Computed values

## Na2PdSe2 (Cmc2_1), Cl_Se defect (site 2 of 2), Cl doping level: 8.33%
DD-RSH-CAM results
remark: doubtful: a hybrid seldom loses a moment, so this one has probably kept a false state from its start
calculated widest DOS gap near the Fermi level E_F: 1.405 eV
calculated energy gap between occupied and unoccupied states: 0.000 eV
total spin magnetic moment of the cell: 0.000 μB
maximum local spin moment: 0.000 μB

## Cu2InAlS3Se (P1), Mn_Cu defect (site 1 of 2), site fraction 1/8
DD-RSH-CAM results
remark: doubtful: the moment doesn't fit the electron count, so bands are partly filled on this k-mesh
calculated widest DOS gap near the Fermi level E_F: 1.856 eV
calculated energy gap between occupied and unoccupied states: 0.000 eV
total spin magnetic moment of the cell: 4.75 μB
maximum local spin moment: 4.508 μB

## PbSnSSe (Cm), neutral S-on-Pb antisite (site 1 of 2), 36-atom cell
r2SCAN results
calculated widest DOS gap near the Fermi level E_F: 0.353 eV
calculated energy gap between occupied and unoccupied states: 0.353 eV

## Sr2ScBiO6 (P2_1/c)
mTASK results
calculated widest DOS gap near the Fermi level E_F: 3.074 eV
calculated energy gap between occupied and unoccupied states: 3.074 eV

## hafnon (hafnium orthosilicate), Na_Hf defect, Na doping level: 16.7%
HSE06 results
calculated widest DOS gap near the Fermi level E_F: 4.428 eV
calculated energy gap between occupied and unoccupied states: 0.000 eV
total spin magnetic moment of the cell: 3 μB
maximum local spin moment: 0.439 μB
experimental value: undoped HfSiO4 (amorphous): band gap = 6.0 eV

## YPS (Pnma), Sr_Y defect (site 2 of 2), site fraction 1/16
HSE06 results
calculated widest DOS gap near the Fermi level E_F: 0.422 eV
calculated energy gap between occupied and unoccupied states: 0.000 eV

## RbLaSe2 (R-3m), Br_Se defect, Br doping level: 3.12%
HSE06 results
calculated widest DOS gap near the Fermi level E_F: 2.976 eV
calculated energy gap between occupied and unoccupied states: 0.000 eV

## Hf3ZrS2Se6, sheet
HSE06 results
calculated widest DOS gap near the Fermi level E_F: 1.462 eV
calculated energy gap between occupied and unoccupied states: 1.462 eV

## ε-indium monoselenide
r²SCAN+D3(BJ) results
calculated widest DOS gap near the Fermi level E_F: 0.829 eV
calculated energy gap between occupied and unoccupied states: 0.829 eV
experimental value: band gap = 1.31 eV (4 K, near-band-edge photoluminescence peak)

## BeCu2Cl4 (I-42m)
HSE06 results
calculated widest DOS gap near the Fermi level E_F: 4.042 eV
calculated energy gap between occupied and unoccupied states: 4.042 eV

## Sr2HfSnO6 (P2_1/c)
r2SCAN results
calculated widest DOS gap near the Fermi level E_F: 4.996 eV
calculated energy gap between occupied and unoccupied states: 4.996 eV

## bismuth tantalate (P-1), Ge_Bi defect (site 2 of 2), site fraction 1/4
r²SCANh results
calculated widest DOS gap near the Fermi level E_F: 2.045 eV
calculated energy gap between occupied and unoccupied states: 2.045 eV
total spin magnetic moment of the cell: 1 μB
maximum local spin moment: 0.204 μB
experimental value: undoped BiTaO4 (P-1): band gap = 3.06 eV (powder, UV-vis diffuse reflectance)

## ScOF (Fddd), neutral F vacancy, 48-atom cell
HSE06 results
calculated widest DOS gap near the Fermi level E_F: 4.464 eV
calculated energy gap between occupied and unoccupied states: 1.597 eV
total spin magnetic moment of the cell: 1 μB
maximum local spin moment: 0.107 μB

## Cs4Fe2O5 (C2/c), Ge_Fe defect, site fraction 1/8
HISS results
remark: not the ground state; doubtful
calculated widest DOS gap near the Fermi level E_F: 2.399 eV

## BaMg2S3 (Immm), neutral V_Mg defect, 30-atom supercell
HSE06 results
remark: doubtful: the moment doesn't fit the electron count, so bands are partly filled on this k-mesh
calculated widest DOS gap near the Fermi level E_F: 2.431 eV
calculated energy gap between occupied and unoccupied states: 0.000 eV
total spin magnetic moment of the cell: 1.75 μB
maximum local spin moment: 0.395 μB

## K2TaNbO6 (Cm)
r²SCAN+D3(BJ) results
calculated widest DOS gap near the Fermi level E_F: 2.615 eV
calculated energy gap between occupied and unoccupied states: 2.615 eV
experimental value: KTa0.5Nb0.5O3 (alloy): band gap = 3.6 eV

## Cd2Hg2SSe3 (Pm), neutral V_Cd defect (next to 1 S and 3 Se), 32-atom supercell
HSE06 results
calculated widest DOS gap near the Fermi level E_F: 0.796 eV
calculated energy gap between occupied and unoccupied states: 0.000 eV

## In2Al4P3As3 (P3m1)
DD-r²SCANH results
calculated widest DOS gap near the Fermi level E_F: 1.874 eV
calculated energy gap between occupied and unoccupied states: 1.874 eV

## ZrTeS4, neutral Zr_Te defect in a sheet, 36-atom supercell
HSE06 results
calculated widest DOS gap near the Fermi level E_F: 2.064 eV
calculated energy gap between occupied and unoccupied states: 2.064 eV

## Mg3Sn5O8 (P4mm), Ga_Sn defect (site 1 of 4), site fraction 1/10
HSE06 results
calculated widest DOS gap near the Fermi level E_F: 0.976 eV
calculated energy gap between occupied and unoccupied states: 0.976 eV
total spin magnetic moment of the cell: 1 μB
maximum local spin moment: 0.125 μB

## ScInGaN3 (P3m1), Y_Sc defect (site 2 of 2), site fraction 1/6
HSE06 results
calculated widest DOS gap near the Fermi level E_F: 1.934 eV
calculated energy gap between occupied and unoccupied states: 1.934 eV

## beta-aluminium titanate (Cmcm), Ru_Ti defect, site fraction 1/6
GW (G0W0 from r²SCAN) results
calculated widest DOS gap near the Fermi level E_F: 2.246 eV
calculated energy gap between occupied and unoccupied states: 2.246 eV

## MgPbSe2 (R3m), Bi substituting for Mg, 1 in 7
HSE06 results
calculated widest DOS gap near the Fermi level E_F: 0.781 eV
calculated energy gap between occupied and unoccupied states: 0.000 eV

## ordered Mg0.5Zn0.5O (Pmc2_1)
DD-RSH-CAM results
calculated widest DOS gap near the Fermi level E_F: 5.326 eV
calculated energy gap between occupied and unoccupied states: 5.326 eV
experimental value: Mg0.5Zn0.5O (alloy): band gap = 4.5 eV (film, metastable solid solution)

## zircon scandium vanadate, Sb_Sc defect, site fraction 1/6
HSE06 results
calculated widest DOS gap near the Fermi level E_F: 2.647 eV
calculated energy gap between occupied and unoccupied states: 2.647 eV
experimental value: undoped ScVO4 (I41/amd): optical gap = 3.49 eV (77 K, lowest band of the luminescence excitation spectrum)

## ordered Sc0.5Al0.5N (Pm), Si_N defect (site 3 of 6), site fraction 1/12
HSE06 results
calculated widest DOS gap near the Fermi level E_F: 0.225 eV
calculated energy gap between occupied and unoccupied states: 0.000 eV

## PrC3O6H3 (R3m)
HSEsol results
remark: doubtful
calculated widest DOS gap near the Fermi level E_F: 4.897 eV

## Ba2LaRuO6 (R-3), Nb_Ba defect, site fraction 1/8
HSE06 results
remark: not the ground state; doubtful
calculated widest DOS gap near the Fermi level E_F: 1.027 eV

## rock-salt ZnO (Fm-3m), Br substituting for O, 1 in 16
HSE06 results
calculated widest DOS gap near the Fermi level E_F: 2.084 eV
calculated energy gap between occupied and unoccupied states: 0.000 eV
experimental value: undoped ZnO (P63mc): band gap = 3.2 eV (300 K)

## Ge5Si7 (Pm), B substituting for Si (site 3 of 7), 1 in 14
HSE06 results
calculated widest DOS gap near the Fermi level E_F: 0.782 eV
calculated energy gap between occupied and unoccupied states: 0.000 eV

## CdSiPAs (I2_12_12_1), Bi_As defect, Bi doping level: 6.25%
HSEsol+SOC results
calculated widest DOS gap near the Fermi level E_F: 1.572 eV
calculated energy gap between occupied and unoccupied states: 1.572 eV

## Al2Se3 (I41md)
HISS results
calculated widest DOS gap near the Fermi level E_F: 3.912 eV
calculated energy gap between occupied and unoccupied states: 3.912 eV
experimental value: Al2Se3 (wurtzite, P63mc): band gap = 3.1 eV (298 K)